PBEsol run on Hf4CN2 (space group Cmme), ε_biax = +0.8% in the (001) plane finished: mean atomic volume = 13.4 A^3/atom
SevenNet-0 (machine-learned potential) run on NiO (nickel(II) oxide) (space group F-43m) finished: mean atomic volume = 13.1 A^3/atom; vs measured: NiO (Fm-3m): volume = 9.11 Å³/atom (diffraction)
PBE run on GeSnSTe (space group P4/mmm), under an applied pressure of 2 GPa finished: mean atomic volume = 25.5 A^3/atom
PBE+D3(BJ) run on BiSbSe2Te (space group R3m), ε_biax = +1.5% in the (0001) plane finished: mean atomic volume = 29.3 A^3/atom
PET-MAD-S 1.6 (machine-learned potential) run on PdNiSi2 (space group Pmn21), +1.2% uniaxial strain along [010] finished: mean atomic volume = 13.5 A^3/atom
GFN1-xTB (tight binding) run on WMoS4 (space group P-6m2), +1% biaxial strain in the (0001) plane (remark: doubtful: it relaxed to a cell whose proportions differ from the given one's by over 8%) finished: mean atomic volume = 17.6 A^3/atom
MACE-MPA-0 (machine-learned potential) run on Al3GaS6 (space group R3), ε_[0001] = +1.5%, uniaxial finished: mean atomic volume = 18.1 A^3/atom
MACE-MPA-0 (machine-learned potential) run on NbAu7 (space group Im-3m) finished: mean atomic volume = 18.4 A^3/atom
r²SCAN+D3(BJ) run on TaWS4 (space group P-6m2), -1.5% biaxial strain in the (0001) plane finished: mean atomic volume = 18.2 A^3/atom
PET-OMat-S (machine-learned potential) run on FeCoPtNi (space group Pm), -2.25% uniaxial strain along [100] finished: mean atomic volume = 12.4 A^3/atom
PBE run on Zr6CN3 (space group R3) finished: mean atomic volume = 14.7 A^3/atom
Stillinger-Weber (force field) run on Zn2SeS (space group P3m1), P3m1 order with 38% unlike pairs finished: mean atomic volume = 21.4 A^3/atom